{"formula": "LaY3Pt3Ag", "sg": "Pmm2", "xc": "Meep, on r2SCAN", "wire-grid extinction ratio (ER) at λ = 248 nm [dB]": 25.5, "WGP transmittance at 248 nm [%]": 45}
{"formula": "orthorhombic LiSi2N3", "sg": "Cmc2_1, no. 36", "xc": "an optimally tuned hybrid", "calculated band gap [eV]": 7.43, "experiment": "band gap = 6.4 eV (powder)"}
{"formula": "orthorhombic intermetallic Y12Cu5In", "sg": "Immm, no. 71", "xc": "revTPSS", "atomic volume [Å^3/atom]": 25.2}
{"formula": "InGaBi2", "sg": "I-42d", "xc": "r2SCAN+rVV10", "width of the spectral range with hyperbolic behavior [eV]": 0.00, "CIE 1976 a,b chroma": 3, "lightness L*": 69, "CIE a*": 3, "b*": -1, "flat-surface absorptance averaged over the solar spectrum [%]": 54}
{"formula": "Sr3Ga2O6", "sg": "I4/mmm", "xc": "r2SCAN", "bulk modulus B [GPa]": 126}
{"formula": "cubic Zr3GeO8", "sg": "P-43m, no. 215", "xc": "DD-r2SCANH with spin-orbit coupling", "calculated band gap [eV]": 6.42}
{"formula": "monoclinic SbB3O6", "sg": "C2, no. 5", "xc": "r2SCAN, of the electrons alone, at long wavelengths", "Δn": 0.196, "refraction index": 1.802}
{"formula": "orthorhombic HfSi (hafnium silicide)", "sg": "Cmcm, no. 63", "xc": "r2SCAN", "magnetization M [Bohr magnetons per atom]": 0.00}
{"formula": "monoclinic B4C", "sg": "Cm, no. 8", "case": "temperature: 300", "xc": "Boltzmann equation in PET-OMAD, on a structure that the potential relaxed and DFT didn't", "mean phonon thermal conductivity κ_ph at room temperature from the Peierls-Boltzmann equation with a learned interatomic potential [W m-1 K-1]": 103.46, "lattice contribution to the thermal conductivity at room temperature, maximum over all directions (Boltzmann transport, machine-learnt potential) [W m-1 K-1]": 109.10, "MLIP-BTE phonon thermal conductivity at room temperature, minimised over all directions [W m-1 K-1]": 98.71, "κ_ph anisotropy ratio (max/min, 300 K, MLFF + BTE)": 1.11, "isotropic average of κ_l at room temperature in the absence of isotopic disorder (MLFF-based Boltzmann transport calculation) [W m-1 K-1]": 116.98, "mode-averaged relative phonon linewidth ⟨Γ/ω⟩ (MLFF + BTE, 300 K) [%]": 0.23, "experiment": "B4C (rhombohedral, R-3m): thermal conductivity = 28 W/(m K) (ceramic, 293 K)"}
{"formula": "CaSeO3", "sg": "P21/c", "xc": "HSE06", "calculated band gap [eV]": 5.82}
{"formula": "tetragonal Cd2GeSiP4", "sg": "I-4, no. 82", "case": "temperature: 900, bands: hse06, carriers: holes, doping: 19", "xc": "strained cells' levels (r2SCAN, without spin-orbit coupling)", "deformation potential E_def of the valence band [eV]": 1.0}
{"formula": "monoclinic Li5Cu2Fe5O12 (lithium copper iron oxide)", "sg": "C2, no. 5", "xc": "Boltzmann equation in r2SCAN+U", "wave-like tunneling fraction of the lattice thermal conductivity at room temperature from the Boltzmann transport equation with r2SCAN+U [%]": 13.46, "mean relative phonon linewidth at room temperature (BTE, r2SCAN+U) [%]": 3.04}
{"formula": "pyrophanite (MnTiO3)", "case": "temperature: 300", "xc": "r2SCAN", "remark": "without scattering by spins", "r2SCAN Boltzmann-transport lattice thermal conductivity κ_l along the best-conducting direction at room temperature [W m-1 K-1]": 8.23, "isotope-pure κ_ph at room temperature, averaged over directions (BTE, r2SCAN) [W m-1 K-1]": 7.90, "BTE-calculated LTC along the a axis at room temperature using r2SCAN [W m-1 K-1]": 8.23, "phonon thermal conductivity along b at room temperature from r²SCAN Boltzmann transport calculations [W m-1 K-1]": 8.23, "c-axis lattice thermal conductivity at room temperature from the Boltzmann transport equation with r2SCAN [W m-1 K-1]": 7.19}
{"formula": "orthorhombic YTa2N4 (yttrium tantalum nitride)", "sg": "Pnma, no. 62", "xc": "r2SCAN", "atomic volume [Å^3/atom]": 11.7}
{"formula": "orthorhombic AgCd2GaS4 (silver cadmium gallium sulfide)", "sg": "Pmn2_1, no. 31", "xc": "r2SCAN", "magnetization M [Bohr magnetons per atom]": 0.00}
{"formula": "cubic MgHg3Te4 (magnesium mercury telluride)", "sg": "P-43m, no. 215", "xc": "QSGW with the vertex", "bandgap E_g (QSGW + vertex) [eV]": 0.98, "minimum vertical gap E_g,dir at the vertex-corrected QSGW level [eV]": 0.98}